Simulation summary

Compound; Functional; Volume [Å³ per atom]; experiment
bixbyite In2O3; GGA-PBEsol; 13; volume = 12.94 Å³/atom (diffraction)